Simulation summary

Formula & Symmetry & Case & Functional & Remark & Result & experiment \\
\hline
cobalt scandium sulfide CoSc$_{5}$S$_{4}$ & I4/m & (001) slab & PET-MAD, on structures that it relaxed and DFT didn't & on (001), with the saddle 0.45 eV below the gas & energy barrier for dissociating gaseous NH$_{3}$ on the surface from a machine learning force field (MLFF), with structures optimised by the same model 0.00 eV & - \\
intermetallic Sc$_{5}$Pt$_{26}$Bi$_{10}$ & I4 & - & r2SCAN & - & calculated density 14.38 g/cm³; formation energy ΔE$_{cp}$ relative to the most competing phases 10 meV/atom; cohesive energy E$_{c}$ 5.33 eV per atom; total DOS at the Fermi energy 0.41 per eV per atom & - \\
radium tantalum oxide RaTaO$_{3}$ & Pm-3m & - & r2SCAN & - & enthalpy of formation -3.03 eV per atom & - \\
copper telluride Cu$_{2}$Te$_{3}$ & Pmma & (111) slab & r2SCAN & - & surface energy σ 0.23 J/m² & - \\
silicon diphosphate (SiP$_{2}$O$_{7}$) & P6$_{3}$/m & - & r2SCAN & - & enthalpy of formation -2.50 eV per atom & - \\
zinc beryllium sulfide ZnBeS$_{2}$ & Pna2$_{1}$ & P incorporated on the S sublattice & r2SCAN, against HSE06's band edges & - & acceptor level above the VBM 1.22 eV; deepest defect energy level (above the VBM or below the CBM, whichever is closer) 1.22 eV; acceptor-related photoluminescence band maximum ħω_max 2.98 eV; defect capture barrier E$_{b}$ (classical) 4.78 eV & - \\
lithium vanadium fluoride LiVF$_{6}$ & P-31c & - & r2SCAN+U+rVV10 & - & net magnetization 0.00 μ_B/atom & - \\
Co4Ge3Si & R3 & - & r2SCAN & - & net magnetization 0.00 μ_B/atom & - \\
palladium diselenide (PdSe$_{2}$) & Pa-3 & - & r2SCAN & - & net magnetization 0.00 μ_B/atom & - \\
rubidium lithium hafnium telluride Rb$_{3}$LiHf$_{11}$Te$_{24}$ & P-1 & - & r2SCAN+rVV10 & - & formation energy ΔE$_{cp}$ relative to the most competing phases 24 meV/atom & - \\
barium mercury selenide BaHgSe$_{2}$ & Pnma & (012) slab & r2SCAN+rVV10 & - & surface energy σ 0.54 J/m² & - \\
calciotantite (Ta$_{4}$CaO$_{11}$) & - & - & r2SCAN & - & calculated E$_{g}$ (direct) 4.16 eV & band gap 4.4 eV (powder) \\
Y5Si3 & P63/mcm & (10-10) surface & r2SCAN & - & surface energy σ 1.39 J/m² & - \\
lutetium hafnate (Lu$_{2}$Hf$_{2}$O$_{7}$) & C2/m & - & r2SCAN & - & bulk elastic modulus 119 GPa & - \\
potassium lead molybdenum sulfide KPb$_{14}$MoS$_{16}$ & I4/mmm & - & r2SCAN+rVV10 & the magnetic order is undecided & net magnetization 0.09 μ_B/atom & - \\
calcium indium gallium oxide CaInGaO$_{4}$ & P4$_{1}$22 & - & r2SCAN & - & enthalpy of formation -2.28 eV per atom & - \\